First-principles data

formula; symmetry; system; experimental value; functional; remark; result
Ca2VPtO6; C2/m, #12; -; -; PET-OMat-S (machine-learned potential); -; "Hill-averaged shear modulus GH 74.98 GPa; polycrystalline Young's modulus (Hill) 193.2 GPa; Poisson's ratio (Voigt–Reuss–Hill average) 0.288; polycrystalline longitudinal sound velocity 6.419 km s⁻¹; transverse sound velocity vt of the polycrystalline aggregate 3.501 km s⁻¹; elastic Debye temperature θD 515.6 K"
Co4HfVSi4; Cmmm, #65; -; -; RPBE; -; total magnetic moment per atom 0.19 μB per atom
CsCu2I3; Cmcm, #63; under biaxial strain of +0.75% in the (010) plane; -; SCAN; -; calculated minimum vertical band gap 2.517 eV
Ca2AlTaO6; I4/m, #87; uniaxial [100] strain of -1%; -; HSE06@PBE; -; calculated electronic band gap 5.97 eV
In3Ga; Cmmm, #65; -; -; WC; -; E_form 0.02 eV per atom
ScGaO3; Cm, #8; -; -; DFT-PBE; -; cell volume per atom 11.7 Å³ per atom
wurtzite MgS; P63mc; +1.6% biaxial strain in the (0001) plane, other dimensions held; -; DFT (LDA); -; calculated minimum vertical band gap 2.984 eV
Cd2SeTe; R3m, #160; -; -; DFT-PBEsol; -; "lattice parameter along the a axis 4.450 angstrom; unit-cell edge length c 21.80 angstrom; ρ_calc 5.748 g cm⁻³; average nearest-neighbor distance ⟨dNN⟩ 2.681 angstrom; shortest center-to-vertex distance in the Cd coordination polyhedron 2.633 angstrom; maximum distance from Cd to its first-shell neighbors 2.810 angstrom"
HfMn; P-6m2, #187; -; -; DFT-PBE; not the ground state; "polycrystalline longitudinal sound velocity 3.549 km s⁻¹; transverse sound velocity vt of the polycrystalline aggregate 1.668 km s⁻¹; elastic Debye temperature θD 212.3 K"
V2SiN2S2; P-6m2, #187; under biaxial strain of -1.6% in the (0001) plane; -; r2SCAN+rVV10; -; cell volume per atom 11.2 Å³ per atom
Y2PTe2S; P-3m1, #164; -; -; DFT-r2SCAN; -; mean density of states in a window of roughly ±0.2 eV centred on EF 1.001 states/eV per atom
SnSi9; I-4m2, #119; lattice fixed to that of GeSi9; -; DFT-HSE06; -; calculated minimum vertical band gap 0.709 eV
CdS; P63/mmc; -; CdS (P63mc): band gap 2.58 eV (at 1.3 K); DFT (LDA); -; calculated minimum vertical band gap 0.716 eV
GaAlP2; P3m1, #156; uniaxial [0001] strain of +0.5%; -; DFT-PBE; -; electron effective mass 0.30 m₀
Ca3In2Bi4; Pnnm, #58; -; -; SevenNet-0 (machine-learned potential); -; "Hill-averaged shear modulus GH 9.00 GPa; polycrystalline Young's modulus (Hill) 24.61 GPa"
HfSiO4; C2221, #20; -; -; DFT-PBE; -; calculated minimum vertical band gap 4.683 eV